Calculated properties

Task: estimate the r2SCAN result for Sr(NO3)2 in Pa-3.
Answer: volume 13.0 Å3/atom
When it is measured, the volume is 13.23 Å³/atom (diffraction).